Computed values

formula & symmetry & theory & r2SCAN gap without SOC [eV] & expt. \\
\hline
CuHgSI & Pna2₁ & DFT-r2SCAN & 0.97 & - \\
RbUO₂(AsO₄) & C2/c & DFT-r2SCAN & 2.56 & - \\
K₂Cu₂ThTe₄ & C2/m & DFT-r2SCAN & 0.59 & - \\
monoclinic cesium tin chloride & - & DFT-r2SCAN & 3.20 & optical gap = 3.33 eV (at room temperature, by UV-visible absorption spectroscopy, on a powder) \\
Li₄Y₃BiS₈ & R-3m & DFT-r2SCAN & 2.39 & - \\
BaSrSn & Pnma & DFT-r2SCAN & 0.31 & - \\
KNbBr₆ & F-43m & DFT-r2SCAN & 1.51 & - \\
TlHgRhF6 & P312 & DFT-r2SCAN & 2.01 & - \\
InAsO₄·H₂O & P-1 & DFT-r2SCAN & 3.17 & - \\
BSCl & Pnma & DFT-r2SCAN & 3.02 & - \\
Rb₂Pb₃Cl₈ & C2/m & DFT-r2SCAN & 3.84 & - \\
KZn₂Cl₅ & P2₁/m & DFT-r2SCAN & 4.90 & - \\
MgZrRhIn & F-43m & DFT-r2SCAN & 0.56 & - \\
Hg₂O(NO₃) & P2₁/c & DFT-r2SCAN & 1.84 & - \\
ordered Sr₀.₅Ca₀.₅AlSiN₃ & P1 & DFT-r2SCAN & 3.77 & - \\
CdGa₂Br₂Cl₆ & P-3 & DFT-r2SCAN & 2.50 & - \\
Cs₂AsS₅ & P-1 & DFT-r2SCAN & 2.14 & - \\
C₈H₉NOS & P-1 & DFT-r2SCAN & 3.68 & - \\
BiCuHfS₄ & Imma & DFT-r2SCAN & 0.63 & - \\
Sr₃CaTa₂O₉ & P2₁/c & DFT-r2SCAN & 4.31 & - \\
CaAl₄S₇ & Pmn2₁ & DFT-r2SCAN & 3.85 & - \\
SrAg₂HgBr₆ & R3 & DFT-r2SCAN & 1.34 & - \\
lead(II) oxide (PbO) & P2₁2₁2₁ & DFT-r2SCAN & 2.30 & PbO (phase not stated): band gap = 2.8 eV \\
C9H5BrO2 & P21 & DFT-r2SCAN & 3.11 & - \\